DFT results

TiTaVIr3Ge2Bi (space group Cm) by r²SCAN -> volume 18 Å³/atom
Pb3Pt2Sn5O20 (space group Cmmm), (021) surface by r²SCAN (remark: may be polar) -> surface energy σ 1.4 J/m2
BiBO₃ (space group P2₁/c) by r²SCAN -> computed lowest direct bandgap 3.53 eV
LuY₉Co₈Al₆ (space group Pm), (102̄) facet by r²SCAN -> surface energy σ 1.1 J/m2
In16SnSe7S16 (space group Cmm2) by HSEsol -> ΔEf -0.6 eV/atom
B8 MgTe by evGW0 from r2SCAN -> evGW0 direct band gap 3.49 eV; vs lab value: MgTe (F-43m): band gap = 3.5 eV (quoted in the Experimental column of Table 1)
Mg₂ZnO₃ (space group P3̄m1) by HSE06 with spin-orbit coupling where it matters, over all directions -> CBM effective mass 0.34 m0
ThTeSe (space group Pnma) by r²SCAN -> shear modulus μ 36 GPa, modulus of elasticity 94 GPa